dhcp palladium in P63/mmc ([11-20] axis strained uniaxially by -1.6%) was studied in PBEsol (remark: without LO-TO splitting), where its highest zone-center phonon equals 230 cm-1.

orthorhombic Al3Co2Rh in Cmmm (fixed Ru2RhAl3 cell) was studied in PET-OMat-S (machine-learned potential), where its lowest optical phonon at the zone centre (negative if imaginary) equals 120.3 cm⁻¹.

Within PBEsol, rhombohedral Cd3MgSSe3 in R3m (+2% biaxial strain in (0001), no Poisson relaxation) is found to have a lowest optical phonon at the zone centre (negative if imaginary) of 30.73 cm⁻¹.

Within optB88-vdW, tetragonal Ag2AlBS4 in I-4 ((001) biaxial strain, ε = -0.75%) is found to have a theoretical band gap of 2.09 eV.

Within PBEsol, hexagonal CuLa3Se7Sn in P63 ([11-20] axis strained uniaxially by -4.5%) is found to have an energy relative to the unstrained cell of 11.54 meV/atom and a uniaxial stress, positive in tension of -2.911 GPa.

BeCdSe2 in Cm was studied in mBEEF, where its hole mass (harmonic mean over directions) equals 0.416 m_e.

Within LDA, orthorhombic CuIrTi in Cmcm (fixed ZrIrCu cell) is found to have a theoretical band gap of 0.00 eV.

Mn2SnS4 in Cmmm (+1.5% shear strain between [010] and [100]) was studied in AM05, where its magnetic moment equals 0.00 μB/atom.

Within AK13, monoclinic Hf4O9Sn in C2 is found to have a theoretical smallest direct gap of 4.597 eV.

tetragonal BiGa2Sr in P4/mmm was studied in PET-MAD-S 1.6 (machine-learned potential), where its lowest optical phonon at the zone centre (negative if imaginary) equals -57.26 cm⁻¹.

tetragonal CuPdZn in I4mm was studied in AM05, where its volume equals 13.0 Å³/atom.

Within r2SCAN+SOC, rhombohedral Co2GaLa in R-3m is found to have a magnetic moment of 0.80 μB/atom.

cubic AuBiF6 in Fm-3m was studied in vdW-DF-C09 (remark: doubtful: it includes the strain energy of another functional's geometry), where its formation energy equals -1.54 eV/atom.

tetragonal GeO2Sn in P4/nmm ([100] axis strained uniaxially by -1%) was studied in r2SCAN+rVV10 (remark: without LO-TO splitting), where its highest zone-center phonon equals 557 cm-1.

Within SevenNet-l3i5 (machine-learned potential), orthorhombic Ba2Bi2O7 in Imma is found to have a formation energy of -1.65 eV/atom.

rhombohedral NPTi2 in R3m (fixed Ti2NAs cell) was studied in HSE06, where its density of states within about 0.2 eV of the Fermi level equals 0.109 states/eV per atom.

Nb3Mo5 in Amm2 was studied in PBEsol, where its elastic Debye temperature equals 418.1 K.

Within r2SCAN, tetragonal O2SbY2 in I4/mmm is found to have a density of 5.613 g/cm³, a mean distance to the nearest neighbour of 2.476 Å, a lattice constant a of 3.842 Å, a lattice constant c of 13.29 Å and a mean distance from the Sb site to its 20 nearest neighbours of 3.705 Å.

cubic CaO4Sr3 in Pm-3m was studied in PET-OMat-S (machine-learned potential), where its volume equals 16.8 Å³/atom.

Within evGW0@r2SCAN, orthorhombic K2LiNaSeTe in I212121 is found to have a theoretical band gap of 4.02 eV.

orthorhombic CaCl2IIn in Cmc21 was studied in DD-PBE0, where its theoretical band gap equals 4.42 eV.

Within r2SCAN, tetragonal MgO4Zn3 in P-4m2 is found to have a lowest optical phonon at the zone centre (negative if imaginary) of 104.8 cm⁻¹, a mean electronic relative permittivity of 3.877 and a long-wavelength refractive index (mean over directions) of 1.969.

tetragonal Hf2O8TaY in I-4m2 was studied in GAM, where its electron effective mass equals 1.42 m_e.

Cu2Bi2O2SSe in P4mm (+1.2% uniaxial strain along [001]) was studied in PBEsol+D3(BJ), where its theoretical smallest direct gap equals 0.766 eV. As measured, unstrained BiCuOS0.5Se0.5 (alloy, P4/nmm) has a band gap of 0.89 eV (infrared diffuse reflectance).